Computed values

chalcopyrite CdSiAs2 (space group I-42d), +2% biaxial strain in the (100) plane by HSE -> calculated Eg (direct) 1.295 eV, E_strained − E_unstrained 5.897 meV/atom, average in-plane normal stress (+ tensile, − compressive) 1.932 GPa [experiment: unstrained CdSiAs2 (chalcopyrite, I-42d): band gap 1.55 eV (at Γ)]
BeZn2Se2Te (space group P3m1) by PBEsol+D3(BJ) -> calculated Eg (direct) 1.259 eV
ordered In0.5Al1.5O3 (space group R-3) by HSE -> calculated Eg (direct) 5.760 eV
BaGa2As2O7 (space group R32) by HSE -> calculated Eg (direct) 5.544 eV
InAu2AsS4 (space group P1), at 2 GPa by HSE -> calculated Eg (direct) 1.568 eV
ordered Al1.5Ga0.5SbBi (space group Fmm2) by CAM-B3LYP+SOC -> calculated Eg (direct) 2.390 eV
Ga2S2Te (space group I41md) by HSE03 -> calculated Eg (direct) 2.963 eV
scandium(III) telluride (Sc2Te3) (space group P-3m1) by r²SCANh -> calculated Eg (direct) 1.948 eV
NS2O (space group P-1) by r²SCAN -> calculated Eg (direct) 2.551 eV
magnesium thioaluminate (MgAl2S4) (space group R-3m) by DD-RSH-CAM -> calculated Eg (direct) 3.817 eV [experiment: MgAl2S4 (Pnma): band gap 4.14 eV (single crystal, 300 K, optical energy gap)]
Sc3GaN4 (space group Cmmm) by WC -> calculated Eg (direct) 0.449 eV
hafnium silicate (HfSiO4) (space group P63mc), at the lattice parameters of TiSiO4 by SCAN -> calculated Eg (direct) 5.413 eV